First-principles data

- Al$_4$GaAs$_3$Sb$_2$ [I-4m2, no. 119]: PET-MAD-S 1.6 (machine-learned potential) cell volume per atom 25 Å³ per atom
- SrAgBi [R-3m]: PBEsol cell volume per atom 29 Å³ per atom [experiment: SrAgBi (P63/mmc): volume = 29.10 Å³/atom (diffraction)]
- YCaSrO$_3$ [C2/m, no. 12]: HSE06 cell volume per atom 15 Å³ per atom
- Ti3CuAg2S8 [R-3m]: HISS+SOC cell volume per atom 19 Å³ per atom
- Ga$_2$InSc$_2$N$_5$ [C2/m, no. 12]: PET-OMat-S (machine-learned potential) cell volume per atom 11 Å³ per atom
- Nb3Ag2 [Fmmm]: PBEsol cell volume per atom 17 Å³ per atom
- ZrTi3V6Ir2 [R3m]: PET-MAD-S 1.6 (machine-learned potential) cell volume per atom 15 Å³ per atom
- Ge2Te3 [P-31m]: rev-vdW-DF2 cell volume per atom 29 Å³ per atom